formula	symmetry	system	theory	work function Φ [eV]	observed
B2 NiAl	Pm-3m	(110) surface, 6.1 Å film	DFT (LDA)	4.85	work function = 4.81 eV (CsCl structure (B2), (110) face, photoemission low-energy cutoff)
Sc1 Se1	-	film with its surfaces parallel to the (110) planes, ≈12 Å thick, Se → Te substitution at the outermost Se sites	DFT-PBE	3.51	-